## KLa<sub>2</sub>FeO<sub>6</sub> (space group R-3, No. 148)
CHGNet 0.3.0+D3(BJ) (machine-learned potential) results
remark: without LO-TO splitting
highest optical phonon frequency at Γ: 623 cm⁻¹

## Mg<sub>2</sub>ScSn (space group P4/mmm, No. 123)
LDA results
remark: without LO-TO splitting
highest optical phonon frequency at Γ: 282 cm⁻¹

## Sr2CaPbTe4 (space group P2/m), +1.5% uniaxial strain along [001]
r2SCAN results
remark: without LO-TO splitting
highest optical phonon frequency at Γ: 173 cm⁻¹

## Cu<sub>2</sub>CdSiSe<sub>2</sub>Te<sub>2</sub> (space group C2, No. 5)
PBEsol results
remark: without LO-TO splitting
highest optical phonon frequency at Γ: 378 cm⁻¹

## Mg<sub>2</sub>Zn<sub>2</sub>STe<sub>3</sub> (space group Pmm2, No. 25), on the lattice of Mg2Cd2STe3
HSE06 results
remark: without LO-TO splitting
highest optical phonon frequency at Γ: 294 cm⁻¹

## ScPt<sub>2</sub>Sn (space group P6<sub>3</sub>/mmc, No. 194)
PBEsol results
remark: without LO-TO splitting
highest optical phonon frequency at Γ: 222 cm⁻¹

## Sr<sub>2</sub>HfO<sub>4</sub> (space group Pbam, No. 55), +3% biaxial strain in the (001) plane, other dimensions held
PET-OMat-S (machine-learned potential) results
remark: without LO-TO splitting
highest optical phonon frequency at Γ: 580 cm⁻¹

## Nb<sub>8</sub>Pd (space group I4/mmm, No. 139)
MACE-MPA-0 (machine-learned potential) results
remark: without LO-TO splitting
highest optical phonon frequency at Γ: 212 cm⁻¹

## CaCd<sub>2</sub>ZnSe<sub>4</sub> (space group R3m, No. 160), at 2 GPa
PBEsol results
remark: without LO-TO splitting
highest optical phonon frequency at Γ: 268 cm⁻¹

## In<sub>2</sub>B<sub>2</sub>P<sub>3</sub>As (space group P-4m2, No. 115)
LDA results
remark: without LO-TO splitting
highest optical phonon frequency at Γ: 631 cm⁻¹

## MgTiO3 (space group C2/m)
rigid-ion Morse (force field) results
remark: doubtful: it relaxed to a cell whose proportions differ from the given one's by over 8%; without LO-TO splitting
highest optical phonon frequency at Γ: 815 cm⁻¹
experimental value: MgTiO3 (R-3): highest zone-centre phonon 714 cm⁻¹ (powder, 293 K, Raman spectroscopy)

## HfYB<sub>4</sub> (space group Pmmm, No. 47)
PET-OMAD-S (machine-learned potential) results
remark: without LO-TO splitting
highest optical phonon frequency at Γ: 770 cm⁻¹

## BaZnGe (space group P63/mmc)
PET-MAD-S 1.6 (machine-learned potential) results
remark: without LO-TO splitting
highest optical phonon frequency at Γ: 192 cm⁻¹

## KGaGe (space group P6<sub>3</sub>/mmc, No. 194)
LDA results
remark: without LO-TO splitting
highest optical phonon frequency at Γ: 285 cm⁻¹

## NbZn<sub>2</sub> (space group P6/mmm, No. 191)
WC results
remark: without LO-TO splitting
highest optical phonon frequency at Γ: 276 cm⁻¹

## PdSb2 (space group Fm-3m)
HSEsol results
remark: without LO-TO splitting
highest optical phonon frequency at Γ: 123 cm⁻¹

## CuZnBi (space group F-43m, No. 216)
PET-OMat-S (machine-learned potential) results
remark: without LO-TO splitting
highest optical phonon frequency at Γ: 136 cm⁻¹

## NbOsAs (space group F-43m, No. 216)
HSE06 results
remark: without LO-TO splitting
highest optical phonon frequency at Γ: 225 cm⁻¹

## Al<sub>5</sub>AsSb<sub>4</sub> (space group R3m, No. 160), -0.8% biaxial strain in the (0001) plane
PBEsol results
remark: without LO-TO splitting
highest optical phonon frequency at Γ: 356 cm⁻¹

## MoNi (space group P21/m)
EAM (force field) results
remark: without LO-TO splitting
highest optical phonon frequency at Γ: 260 cm⁻¹

## SC16 GaAs (space group Pa-3, No. 205), +3% uniaxial strain along [001], other dimensions held
GFN1-xTB (tight binding) results
remark: without LO-TO splitting
highest optical phonon frequency at Γ: 224 cm⁻¹
experimental value: unstrained GaAs (F-43m): highest zone-centre phonon 269 cm⁻¹ (far-infrared ellipsometry)

## TiO2(B) (space group C2/m), +1% uniaxial strain along [010]
PBEsol results
remark: without LO-TO splitting
highest optical phonon frequency at Γ: 833 cm⁻¹
experimental value: TiO2 (C2/m): highest zone-centre phonon 857 cm⁻¹ (nanostructure, Raman spectroscopy)

## Ba<sub>2</sub>OTe (space group P4/nmm, No. 129), on the lattice of Sr2OTe
r2SCAN results
remark: doubtful: two programs disagree under PBEsol; without LO-TO splitting
highest optical phonon frequency at Γ: 434 cm⁻¹

## Al1 As2 Ga2 In1 N2 (space group Pm), (001) plane strained biaxially by +1.5%
r2SCAN results
remark: without LO-TO splitting
highest optical phonon frequency at Γ: 575 cm⁻¹